Simulation summary

Q: What does LDA give for the (110) surface of LiCrRu2 in Fm-3m (6.2 Å film) (remark: doubtful)?
A: The work function is 4.20 eV.

Task: estimate the PW91 result for a (110) slab of tetragonal PbBi in No. 123 (d_slab = 10.0 Å).
Answer: work function 3.75 eV

Task: estimate the PBEsol result for the (11-20) surface of RuIr in P-6m2 (5.4 Å film).
Answer: work function 4.81 eV

Q: What does BLYP give for a (100) slab of tetragonal LaRu2Si2 in No. 139 (d_slab = 8.4 Å)?
A: The work function is 3.88 eV.

Q: What does PW91 give for the (110) surface of IrRhZnGe in F-43m (4.3 Å film)?
A: The work function is 4.85 eV.

As measured, MnTe (P63/mmc) has a work function of 5.14 eV (film, UPS).
Task: estimate the PBE result for a (11-20) slab of α-MnTe (d_slab = 6.3 Å) (remark: not the ground state).
Answer: work function 4.53 eV

Task: estimate the PBE result for the (110) surface of Mg2PtAg in P4/mmm (4.4 Å film).
Answer: work function 3.74 eV

Q: What does PBE give for a (010)-oriented film of TiSi2 (thickness: approx. 8 Å)?
A: The work function is 4.50 eV.

Task: estimate the PBE result for a (101) slab of L10 NiFe (d_slab = 10.1 Å).
Answer: work function 4.94 eV

Q: What does PW91 give for a (001)-oriented film of TaAl12 (thickness: approx. 8 Å)?
A: The work function is 4.20 eV.

Q: What does r2SCAN give for the (11-20) surface of PtAuSn2 in P-3m1 (8.6 Å film)?
A: The work function is 4.63 eV.

Q: What does PBE give for a (010) slab of orthorhombic AuGa in No. 62 (d_slab = 7.5 Å)?
A: The work function is 4.25 eV.

Q: What does PBE give for a (100) slab of tetragonal YPt2Ga2 in No. 139 (d_slab = 4.1 Å)?
A: The work function is 4.09 eV.

Q: What does rev-vdW-DF2 give for a 2D sheet of rhombohedral GeBiSbSe4 in No. 160 (2 layers thick) (remark: doubtful)?
A: The work function is 5.87 eV.

Q: What does PBE give for an As substitutional on Se in a sheet of SiSSe (1 out of 12) (remark: doubtful)?
A: The work function is 5.48 eV.

In experiments on TaSe2 (P63/mmc), the work function is 5.5 eV (film, 4 layers, in-situ ultraviolet photoemission).
Q: What does rev-vdW-DF2 give for a 2D sheet of 1T-TaSe2 (3 layers thick)?
A: The work function is 4.98 eV.

Q: What does HSE06 give for a (101) slab of tetragonal PtO in No. 131 (d_slab = 10.7 Å)?
A: The work function is 5.92 eV.

Task: estimate the PBEsol result for a (100) film of W2Ga5 (about 14 Å thick, with Si for the outermost Ga).
Answer: work function 4.66 eV

Q: What does PBE give for a (100) slab of orthorhombic MgNi2P in No. 62 (d_slab = 9.6 Å)?
A: The work function is 3.53 eV.

Q: What does PBEsol give for a (010) slab of MnP-type NiGe (d_slab = 6.9 Å)?
A: The work function is 4.67 eV.

Experimentally, TaS2 (P63/mmc) has a work function of 5.6 eV.
Q: What does rVV10 give for a 2D sheet of 2H-TaS2 (layer count 1)?
A: The work function is 6.05 eV.

Q: What does PBEsol give for the (110) surface of RuAl2 in I4/mmm (4.5 Å film)?
A: The work function is 4.58 eV.

Q: What does PBE+D2 give for a (001) slab of B20 RuSi (d_slab = 7.0 Å)?
A: The work function is 4.68 eV.

Task: estimate the PBE result for a (100) slab of tetragonal CaCO in No. 107 (d_slab = 7.2 Å).
Answer: work function 2.71 eV

Task: estimate the PBE+D4 result for a 2D sheet of orthorhombic BO2N in No. 25 (3 layers thick) (remark: doubtful).
Answer: work function 7.56 eV

Task: estimate the r2SCAN result for the (100) surface of ε-Ag3Sn in Pmmn (9.5 Å film).
Answer: work function 4.44 eV

Q: What does r2SCAN give for the (001) surface of Al2Cu in P2/m (6.6 Å film)?
A: The work function is 4.33 eV.

Task: estimate the PBEsol result for a P substitutional on S (next to 1 Nb and 2 W) in a sheet of NbWS4 (4.17% P substitution) (remark: doubtful).
Answer: work function 5.89 eV

Q: What does r²SCAN+rVV10 give for a (001) slab of orthorhombic W2Ag in No. 69 (d_slab = 6.9 Å)?
A: The work function is 5.77 eV.

Task: estimate the r2SCAN result for the (100) surface of Ni3Sn2 in Pnma (14.1 Å film).
Answer: work function 4.59 eV

Q: What does LDA give for a (0001)-oriented film of NbSi2 (thickness of about 9 Å, with substitution of the outermost Nb by Mo)?
A: The work function is 4.64 eV.

Task: estimate the PBEsol result for the (110) surface of LuNiP in F-43m (10.2 Å film).
Answer: work function 3.55 eV